Q: What does SevenNet-l3i5 (machine-learned potential) give for ZrTaSi2C4 in P1?
A: The E_form is -0.14 eV/atom.

Task: estimate the DFT-PBEsol result for NiSi in Pmmn, orthorhombic.
Answer: θD^el 520.1 K
Experiment gives NiSi (Pnma) a Debye temperature of 497 K (single crystal, calorimetric, T^3 term of the low-temperature specific heat).

Task: estimate the rMS-RPBEl result for Al7Ga2W2 in C2/m, monoclinic (remark: doubtful: it includes the strain energy of another functional's geometry).
Answer: E_form -0.05 eV/atom

Task: estimate the DFT-r2SCAN result for SnNb4C2P in P-6m2, hexagonal.
Answer: V/N 14.8 A^3/atom

Q: What does DFT-r2SCAN give for the (010) surface of La3Pd2Sn4 in C2/m (7.0 Å film)?
A: The work function φ is 3.68 eV.

Task: estimate the BLYP result for AlCo3Sc2 in R-3m, rhombohedral.
Answer: electronic density of states near the Fermi level (within about 0.4 eV) 1.199 states/eV per atom

Q: What does PET-OMat-S (machine-learned potential) give for CdK2SbH (100) in P21/m, monoclinic (14.1 Å slab)?
A: The surface energy σ is 0.11 J/m^2.

Q: What does HSE06+D3(BJ) give for Mo2WTa2S10 in Cm, monoclinic?
A: The electronic density of states near the Fermi level (within about 0.4 eV) is 0.228 states/eV per atom.

Q: What does DFT-PBEsol give for substitutional Ra on the K site (Ra_K) in CuAgK2Te2 in P-6m2, hexagonal (1/8 substitution) (remark: doubtful)?
A: The substitution energy E_sub is -0.13 eV.

Task: estimate the r²SCAN+SOC result for Al8CuMoTa in Cm, monoclinic.
Answer: electronic density of states near the Fermi level (within about 0.4 eV) 0.225 states/eV per atom

Q: What does DFT-r2SCAN give for substitutional S on the Se site (S_Se) in a sheet of Ta2BSe2 (1/14 substitution) (remark: doubtful)?
A: The work function φ is 5.27 eV.

Q: What does DFT-r2SCAN give for a neutral Ti-site vacancy (V_Ti) (site 1 of 3) in Ti3GeO8 in P2, monoclinic (supercell size: 24 atoms, reference: pure elements)?
A: The energy of formation is 16.02 eV.

Q: What does DD-RSH-CAM give for KLi2SbSe4 in I-42m?
A: The calculated largest eigenvalue gap in the neighborhood of the Fermi level is 2.782 eV and the calculated ε(lowest unoccupied) − ε(highest occupied) is 2.782 eV.

Task: estimate the DFT (LDA) result for ordered Al0.5In0.5P0.25As0.25Sb0.5 in Amm2, orthorhombic (remark: doubtful: it includes the strain energy of another functional's geometry).
Answer: E_form -0.19 eV/atom

Q: What does DFT-r2SCAN give for Pt2Au3Ag2 in C2/m?
A: The V/N is 16.7 A^3/atom.

Task: estimate the r²SCAN+D3(BJ)-ATM result for a neutral O-site vacancy (V_O) (site 1 of 8) in ZnCdGeO4 in Cm, monoclinic (supercell size: 28 atoms, reference: pure elements).
Answer: energy of formation 4.15 eV